1. Sn2NaF5 (#139): r²SCAN+rVV10 cell volume per atom 16 Å3/atom [measured: Sn2NaF5 (P42/nbc): volume 17.40 Å³/atom (diffraction)]